Simulation summary

At the r2SCAN+rVV10 level, hexagonal Sc₄InN₃ (101̄2) (P6₃/mmc) shows a work function of 3.1 eV.
Measurements on GeSe (Pnma) find a bulk modulus of 37.9 GPa. According to r2SCAN+D4, α-germanium(II) selenide has a bulk modulus of 26 GPa.
At the r2SCAN level, hexagonal YNi₄In₆ (303̄1) (P6̄m2) (spin polarisation off) shows a surface energy of 1.0 J/m2.
According to RPBE, the (001) surface of In5Bi2Te (Cm) (remark: on the In side of (001), C nearest to Te, O to In) has an energy of CO2's fragments side by side in RPBE of 1.25 eV.
According to r2SCAN, rhombohedral Cs₂Ag₃Bi₂ (R3̄m) has a formation energy of -0.1 eV/atom.
At the r2SCAN+rVV10 level, tetragonal KNa₂CuO₂ (112) (I4mm) (remark: may be polar) shows a surface energy of 0.7 J/m2.
According to r2SCAN, tetragonal Mn₃Al₅ (001) (P4/mmm) has a surface energy of 1.3 J/m2.
At the r2SCAN+U level, monoclinic Ba₁₆Mn₇VO₃₂ (C2/m) shows a bulk modulus of 104 GPa.
According to HSE06, tetragonal BaGa₂Te₄ (I422) has a formation energy of -0.9 eV/atom.
According to r2SCAN+rVV10, cubic Ti₂MoIr (331) (Fm3̄m) has a work function of 4.2 eV.
According to r2SCAN, tetragonal MnNi₁₄Al (P4/mmm) has an energy of the cheapest swap of two unlike atoms of -0.12 eV.
According to r2SCAN, orthorhombic Ca₃Rh₂Sb₃ (Cmcm) (remark: another defect is cheaper) has an energy of the cheapest swap of two unlike atoms of 2.41 eV.
According to r2SCAN, Mo3Zn3C (Fd-3m) has a magnetic moment of 0.0 μB/atom.
According to r2SCAN+rVV10, tetragonal Na₂HgSnTe₄ (I4̄) has a density of 4.88 g/cm³, an energy above competing phases of 44 meV/atom and a cohesive energy of 2.57 eV/atom.
According to r2SCAN, orthorhombic LaNi₂AsN (Cmcm) has a magnetic moment of 0.0 μB/atom.
According to an estimate of Ce³⁺'s light (r2SCAN+U ΔSCF and a learned potential's force constants, scaled to measurement), monoclinic strontium dialuminate (C2/c) has an estimated energy of Ce³⁺'s 5d-4f emission of 3.80 eV.
According to r2SCAN, Y2InGe2 (Cmmm) has a density of 6.20 g/cm³, an energy above competing phases of 77 meV/atom, a cohesive energy of 4.41 eV/atom and a states at Fermi level of 0.36 per eV per atom.
According to HSE06, cubic Si₅₃B (F4̄3m) has a calculated band gap of 0.0 eV.
Measurements on Li3Bi (Fm-3m) find an ionisation energy of 3.6 eV (photoemissive threshold). According to r2SCAN+rVV10, cubic trilithium bismuthide (111) has an ionization potential of 3.0 eV.
According to r2SCAN+U, triclinic Mn₂FeWO₆ (P1) has a volume of 11 Å³/atom.
According to r2SCAN, the (130) surface of YAlSi (Cmcm) has an adsorption energy of whole H2 in r2SCAN of -0.22 eV.
According to PBEsol, A15 Nb₃Os (211) (Pm3̄n) has a work function of 4.0 eV.
According to r2SCAN, triclinic Mg₄GeN₄ (P1̄) has a volume of 12 Å³/atom.
At the r2SCAN level, orthorhombic MnRh₆Zn₅ (001) (Cmmm) shows a surface energy of 2.1 J/m2.